At the MACE-MPA-0 (machine-learned potential) level, Al4CuRu (P4/mmm, no. 123) ((001)-plane biaxial strain: +2%) shows a volume per atom of 17 Å³/atom.
At the PBE+D3(BJ) level, Pt3ZrSe8 (C2/m, no. 12) (uniaxial strain ∥ [001]: +1.5%) shows a volume per atom of 21 Å³/atom.
At the PET-OMat-S (machine-learned potential) level, AlAuTe2 (P-3m1, no. 164) shows a volume per atom of 25 Å³/atom.
At the DFT (PBEsol) level, ordered Ge0.75Si0.25 (C2/m, no. 12) ((001)-plane biaxial strain: -3%) shows a volume per atom of 21 Å³/atom.
According to DFT (PBE), ordered In0.5Ga0.5As0.5Sb0.5 (Pm, no. 6) has a volume per atom of 30 Å³/atom.
According to MACE-MPA-0 (machine-learned potential), NbGe2 (Pnma, no. 62) has a volume per atom of 17 Å³/atom.
According to PET-OMat-S (machine-learned potential), ZnCo3F8 (P2/m, no. 10) has a volume per atom of 12 Å³/atom.
Experiment gives Tb3Ni13B2 (P6/mmm) a volume of 12.86 Å³/atom (diffraction). At the DFT (PBE) level, Tb3Ni13B2 (P6/mmm) shows a volume per atom of 13 Å³/atom.